formula  symmetry  case  expt.  functional  remark  result
La3NTe3  C2/m, monoclinic  P-for-Te substitution (next to 5 La and 1 Te), P doping level: 8.33%  -  HSE06  -  lattice parameter a 8.646 Å; cell parameter along the b axis 13.11 Å; cell length c 7.881 Å; doped-site bond distance d_avg, averaged over the 6 nearest neighbours 3.105 Å; lattice volume change on a per-atom basis -1.836 %
SrCuBi  P63/mmc  Cd substituting for Cu, 1 in 8  -  r2SCAN  -  lattice parameter a 4.686 Å; cell length c 8.949 Å; doped-site bond distance d_avg, averaged over the 3 nearest neighbours 2.853 Å; lattice volume change on a per-atom basis 2.324 %
AlMgCa  P-62m, hexagonal  -  -  r2SCAN  -  lattice parameter a 7.872 Å; cell length c 4.317 Å; mass per unit volume 1.964 g cm⁻³; average nearest-neighbor distance 3.030 Å; smallest interatomic separation 2.897 Å
Pb7SSe4Te2  Fmm2, orthorhombic  Na-for-Pb substitution (site 3 of 7), 1/14 substitution  -  r2SCAN  doubtful: the k-mesh, or the interpolation on it, may be too coarse  lattice parameter a 6.189 Å; cell parameter along the b axis 6.211 Å
ordered GeS0.375Te0.625  Pm, monoclinic  -  -  PBEsol  -  lattice parameter a 4.176 Å; cell parameter along the b axis 4.024 Å; cell length c 23.00 Å
GaInAsSb  P4mm, tetragonal  Si-for-As substitution, 1/8 substitution  -  r2SCAN  -  lattice parameter a 3.840 Å; cell length c 7.029 Å; doped-site bond distance d_avg, averaged over the 5 nearest neighbours 2.634 Å; lattice volume change on a per-atom basis -0.521 %
MoWTa2P4  P-6m2, hexagonal  -  -  r2SCAN  -  lattice parameter a 3.272 Å; cell length c 13.01 Å
YbK2CsP2O8  P-3m1, trigonal  -  a = 5.62, c = 7.998 Å (293 K, diffraction)  r2SCAN  -  lattice parameter a 5.605 Å; cell length c 7.921 Å
SnIn2Te  I-42d, tetragonal  Zn-for-In substitution, 1/16 substitution  -  r2SCAN  -  lattice parameter a 6.609 Å; cell length c 13.19 Å; doped-site bond distance d_avg, averaged over the 4 nearest neighbours 2.686 Å; lattice volume change on a per-atom basis -2.105 %
ZnTi2N  P63/mmc, hexagonal  Co-for-Zn substitution, 1/8 substitution  -  r2SCAN  -  lattice parameter a 2.988 Å; cell length c 13.32 Å; doped-site bond distance d_avg, averaged over the 12 nearest neighbours 2.869 Å; lattice volume change on a per-atom basis -1.021 %
Tl5F3Br2  C2/m, monoclinic  S-for-F substitution (4-fold site), 1/9 substitution  -  PBEsol  -  lattice parameter a 14.69 Å; cell parameter along the b axis 4.220 Å; cell length c 10.05 Å; doped-site bond distance d_avg, averaged over the 4 nearest neighbours 2.821 Å; lattice volume change on a per-atom basis -1.827 %
BaLiCdGa2  C2  -  -  r2SCAN  -  lattice parameter a 6.537 Å; cell parameter along the b axis 11.50 Å; cell length c 4.548 Å; mass per unit volume 5.354 g cm⁻³; average nearest-neighbor distance 2.895 Å; average nearest-neighbor distance around Li (CN = 5) 2.773 Å